Computed values

CoLaO3 (100) surface (No. 62), 5.3 Å film / r2SCAN meta-GGA / CBM depth below vacuum 4.12 eV
MgNi5Te6 (P-31m) / r2SCAN meta-GGA / atomic volume 19.5 A^3/atom
Y3TaPd12 (P4/mmm), neutral Pd vacancy (site 2 of 5), 32-atom cell / DFT (PBEsol) / DOS near E_F (about ±0.4 eV) 0.299 states/eV per atom
Al4NP2As (No. 8), neutral nitrogen-on-arsenic antisite defect, 32-atom cell, from the pure elements / r2SCAN meta-GGA (remark: doubtful: it includes the strain energy of another functional's geometry) / ΔE_f -0.09 eV
Pd2Y7Se2 (010) surface (No. 44), 7.6 Å film / DFT (PBEsol) / surface energy σ 1.48 J m⁻²
TiNbWAl (F-43m), neutral Ti-on-W antisite, 32-atom cell, from the pure elements / TPSS (remark: doubtful: it includes the strain energy of another functional's geometry) / ΔE_f 0.34 eV
InTlTe (No. 36) / DFT (PBEsol) / volumetric mass density 7.630 g/cm3 / avg. NN distance r_NN 3.118 Å / mean interatomic distance between indium and its 6 nearest neighbouring atoms 3.158 Å / mean interatomic distance between thallium and its 6 nearest neighbouring atoms 3.269 Å
Hf4Co7Ge6 (Im-3m), Pt substituting for Ge, 1 in 12 / HSE06 hybrid DFT (remark: doubtful: it includes the strain energy of another functional's geometry) / energy of substitution 0.27 eV
Ru2MoNb3 (No. 65) / PET-OMat-S (machine-learned potential) / heat of formation -0.20 eV/atom
Mn4FeNi5 (P2/m) / DFT (PBEsol) / net magnetization 0.52 Bohr magnetons per atom
Lu2Si2O7 (No. 92), neutral oxygen vacancy (site 3 of 4), 44-atom cell / DD-RSH-CAM / calculated largest eigenvalue gap in the neighborhood of the Fermi level 7.343 eV / calculated energy separation between the highest filled and lowest empty states 7.343 eV; vs experiment: undoped Lu2Si2O7 (C2/m): optical gap 7.15 eV (10 K, exciton peak in synchrotron VUV luminescence excitation)
Zn4Hg2SeTe5 (No. 156), neutral zinc-on-mercury antisite defect (next to 3 Se and 1 Te), 48-atom cell / DFT-LDA / calculated energy separation between the highest filled and lowest empty states 0.000 eV
Cr4N (No. 43) / DFT (PBEsol) / DOS near E_F (about ±0.2 eV) 1.071 states/eV per atom
VMn3Te8, Ga substituting for Mn in a sheet, 1 in 9 / r²SCAN+rVV10 (remark: doubtful) / cell spin magnetic moment 27.88 μ_B
NiIr3 (No. 123), neutral nickel-on-iridium antisite defect (next to 12 Ir), 32-atom cell, Ir-rich / PET-OMat-S (machine-learned potential) / ΔE_f 0.05 eV
TaWCr2 (Fm-3m), (110) surface, 6.4 Å film / DFT (PBEsol) / vacuum work function 4.85 eV
Re2Mo3S7Te3 (No. 8), two-dimensional structure, 2 layers / r²SCAN+D3(BJ) / avg. NN distance r_NN 2.437 Å / thickness t measured between outermost atomic centres 10.28 Å / average layer-to-layer distance 6.599 Å
CuCaO2 (110) surface (No. 65), 18.9 Å film / HSE06 hybrid DFT / calculated band gap E_g 0.00 eV; vs experiment: bulk CuCaO2 (P4/mmm): band gap 1.5 eV
SnCd2Se3S (No. 8) / r2SCAN meta-GGA / effective mass of electrons 0.19 m0
Ru5Sc6Ge (001) surface (No. 71), 20.2 Å film / r²SCAN+D3(BJ)-ATM+SOC (remark: doubtful: it includes the strain energy of another functional's geometry) / surface energy σ 2.45 J m⁻²
AlAu2 (No. 141) / r2SCAN meta-GGA / cell parameter a 2.997 Å / c-axis lattice parameter 23.02 Å
AlNiSc2 (No. 123) / DFT (PBEsol) (remark: without LO-TO splitting) / highest Γ-point phonon frequency 284 cm-1
GaNi4Sc (No. 216), neutral gallium vacancy, 24-atom cell / DFT (PBEsol) / DOS near E_F (about ±0.4 eV) 0.788 states/eV per atom
Hf3TiIn (Cmcm), Ta substituting for Hf (site 2 of 3), 16.7% Ta / PBEsol+DMFT / maximum long-time d-shell magnetic moment in the paramagnetic phase 0.142 μ_B / largest instantaneous d-shell magnetic moment 1.621 μ_B
CaMn2NP (Cmcm), (100) surface, 3.6 Å film / DFT (PBEsol) / net magnetization 0.83 Bohr magnetons per atom
In4AuPd15 (No. 123), neutral indium vacancy (site 1 of 2), 40-atom cell, from the pure elements / SG4 (remark: doubtful: it includes the strain energy of another functional's geometry) / ΔE_f 3.89 eV
V, (0001)-oriented slab, about 11 Å thick, with Ti for the outermost V / r2SCAN meta-GGA / vacuum work function 3.12 eV
Nb3CN2 (No. 71) / DFT (PBEsol) / atomic volume 10.7 A^3/atom
Zn7Ta (No. 225) / SG4 / DOS near E_F (about ±0.4 eV) 0.333 states/eV per atom
Ba4SiCl4 (001) surface (No. 12), 9.7 Å film / DFT (PBEsol) / surface energy σ 0.12 J m⁻²
Ni2Rh4Ti2B (101) surface (No. 139), 13.2 Å film / PET-OMat-S (machine-learned potential) / surface energy σ 2.00 J m⁻²
Ta2S (P4/nmm), sheet, 2 layers / HSE06+D3(BJ) / calculated band gap E_g 0.00 eV